Simulation summary

compound & symmetry & functional & result & lab value \\
\hline
Ni$_{8}$Si$_{2}$B & C2/m & DFT-r2SCAN & interband imaginary permittivity ε″ at 3 eV 12; interband imaginary permittivity ε″ at 5 eV 8.3 & - \\
Ti$_{10}$Ga$_{6}$N & P$\bar{3}$1m & DFT-r2SCAN & Fermi-level DOS projected onto Ti 3d orbitals (per eV per Ti atom) 0.87; Fermi-level DOS projected onto Ga 4s orbitals (per eV per Ga atom) 0.006; Fermi-level DOS projected onto Ga 4p orbitals (per eV per Ga atom) 0.14; Fermi-level DOS projected onto N 2p orbitals (per eV per N atom) 0.067 & - \\
La$_{2}$Au$_{4}$ZnGa$_{3}$ & P$\bar{4}$m2 & DFT-r2SCAN & reflectivity at 450 nm 48 %; reflectivity at 550 nm 59 %; reflectivity at 633 nm 59 %; reflectivity at 650 nm 60 % & - \\
C$_{6}$H$_{5}$O$_{2}$N & P$\bar{1}$ & r²SCAN+rVV10 & m$_{e}$* at 6° from c 1.7 m_e; electron effective mass at 23° from the normal to the ac plane 6.1 m_e & - \\
TiPt & Pnma & DFT-r2SCAN & cell volume per atom 16.1 A^3/atom & TiPt (Pm-3m): volume = 16.26 Å³/atom (diffraction) \\
Au$_{7}$P$_{10}$I & P$\bar{3}$1m & DFT-r2SCAN & average electron effective mass 0.43 m_e & - \\
MgTa2B6 & P6/mmm & DFT-r2SCAN & cell volume per atom 9.1 A^3/atom & - \\
LaGaV2O8 & P-3m1 & DFT-r2SCAN & effective mass of holes in the a–b plane 1.4 m_e & - \\